When RuCo3Si8 [Cmmm] is calculated with LDA, the volume is 12.8 A^3/atom.
We ran PET-OMat-S (machine-learned potential) on TaP [P-62m] and found that its bulk modulus B is 161 GPa. In the lab, TaP (I41md) shows a bulk modulus of 225 GPa (synchrotron XRD in a diamond anvil cell).
When orthorhombic Cu2AlGaO4 [Imm2] (-0.5% (001) biaxial strain) is calculated with r2SCAN, the a-axis lattice constant is 2.892 angstrom, the lattice parameter b is 22.66 angstrom, the c-axis length is 5.066 angstrom, the mass per unit volume is 5.759 g cm⁻³, the avg. NN distance rNN is 1.873 angstrom and the smallest first-neighbour distance of copper is 1.849 angstrom.
We ran WC on cuprite-type Ag2O [Pn-3m] (remark: doubtful: the gap is so narrow that the bands may be crossed or inverted) and found that its theoretical band-gap energy is 0.08 eV. As measured, it has a band gap of 1.2 eV (approximate value).
When monoclinic Cr2Cl5 [C2/c] is calculated with MACE-MPA-0 (machine-learned potential), the volume is 23.5 A^3/atom.
We ran HSE06 on orthorhombic V3CrO8 [Cmmm] (+1.5% (001) biaxial strain) and found that its largest atomic spin magnetic moment is 2.316 Bohr magnetons.
When Hf2N [P42/mnm] (at 4 GPa) is calculated with PBEsol, the N(E) within ~0.2 eV of EF is 0.418 states/eV per atom.
When cubic Na2HgSn [F-43m] is calculated with r2SCAN, the ΔEf is -0.26 eV atom⁻¹.
We ran PBEsol on tetragonal HfZrO4 [P-4m2] (+1.6% (001) biaxial strain, out-of-plane dimension fixed) (remark: without LO-TO splitting) and found that its top zone-centre optical mode is 634 cm^-1.
We ran PBEsol on orthorhombic Cd2ZnSTe2 [Imm2] (+2% (001) biaxial strain, out-of-plane dimension fixed) and found that its theoretical lowest direct band-gap energy E_dir is 0.598 eV.
We ran LDA on hexagonal HfN [P63/mmc] (at 5 GPa, starting from the P63/mmc structure) and found that its theoretical band-gap energy is 0.00 eV. In experiments on HfN (Fm-3m) at ambient pressure, the band gap is 0 eV (a metal, no gap).
When h-BN (-1.5% (0001) biaxial strain) is calculated with rev-vdW-DF2, the elastic strain energy is 14.07 meV per atom and the avg. in-plane stress (+ = tension) is -17.29 GPa.
When monoclinic GaAlAsSb [Cm] is calculated with r2SCAN, the theoretical lowest direct band-gap energy E_dir is 0.748 eV.
We ran LDA on monoclinic LaYO3 [Cm] (-1% (001) biaxial strain) (remark: doubtful: the differences between the cells may be largely numerical noise or rounding) and found that its electron band mass is 1.08 m₀.
We ran PBE on orthorhombic MgZn3O4 [Pmc21] (Pmc21-type order, 42% pairs of dissimilar atoms) and found that its volume is 12.3 A^3/atom.
We ran PBE on rock-salt TiC [Fm-3m] and found that its volume is 10.2 A^3/atom. Measurements on TiC (Fm-3m) find a volume of 10.13 Å³/atom (diffraction).
We ran PBEsol on trigonal Sc3Ge2Cl [P-3m1] and found that its lowest ω_opt(Γ) (< 0 if imaginary) is 95.77 cm^-1.
We ran rigid-ion Morse (force field) on ilmenite-type MgGeO3 [R-3] (+1.5% uniaxial strain along [11-20], other dimensions held) and found that its elastic strain energy is 2.576 meV per atom and its stress along the uniaxial loading direction (positive for tension) is 5.431 GPa.
We ran r2SCAN on monoclinic Co3PdGe4 [Pm] and found that its N(E) within ~0.2 eV of EF is 0.375 states/eV per atom.
We ran MS2 on SrAg2As2 [P4/nmm] (remark: doubtful: it includes the strain energy of another functional's geometry) and found that its ΔEf is -0.47 eV atom⁻¹.
We ran Stillinger-Weber (force field) on Cd3HgS3Se [P3m1] (+1.2% shear strain between [1-100] and [11-20]) and found that its elastic strain energy is 0.412 meV per atom and its shear stress τ is 0.413 GPa.
We ran RPBE on tetragonal BaPbTiSnO6 [P42/mmc] (under uniaxial strain of -2.4% in the [001] direction, other dimensions fixed) and found that its electron band mass is 0.87 m₀.
We ran MACE-MPA-0 (machine-learned potential) on Hg2SeTe [R3m] and found that its volume is 34.1 A^3/atom.
We ran PBEsol on tetragonal Al5As2Sb3 [I-4m2] (+0.5% (001) biaxial strain) and found that its theoretical band-gap energy is 0.72 eV.
When IrTi [Pm-3m] is calculated with r2SCAN, the theoretical band-gap energy is 0.00 eV. As measured, IrTi (phase not stated) has a band gap of 0 eV (a metal, no gap).
When orthorhombic MnFeCo2Ni4 [Pmm2] (sheared by +1.5% between the [010] and [001] axes) is calculated with PET-OMat-S (machine-learned potential), the elastic strain energy is 1.019 meV per atom and the shear stress τ is 1.961 GPa.
When W3S5Se [Cm] is calculated with PBE+D3(BJ), the theoretical band-gap energy is 0.86 eV.
When rhombohedral Pd4Ni3 [R-3m] (ferromagnetic order) is calculated with r2SCAN, the magnetic moment is 0.57 μB/atom.
We ran PBEsol on tetragonal FeCo3 [P4/mmm] (+2% (001) biaxial strain) and found that its a-axis lattice constant is 2.508 angstrom, its c-axis length is 6.843 angstrom, its mass per unit volume is 8.973 g cm⁻³, its avg. NN distance rNN is 2.449 angstrom, its smallest first-neighbour distance of cobalt is 2.434 angstrom and its d_max from Co to its first coordination shell is 2.508 angstrom.
We ran rev-vdW-DF2 on trigonal SnMoSe4 [P-3m1] and found that its volume is 23.1 A^3/atom.
When orthorhombic MnOTe [Imm2] (+2% (001) biaxial strain) is calculated with MACE-MPA-0 (machine-learned potential), the volume is 24.3 A^3/atom.
When zinc-blende SiGe [F-43m] (+1.6% biaxial strain in the (110) plane) is calculated with GFN1-xTB (tight binding), the volume is 23.7 A^3/atom.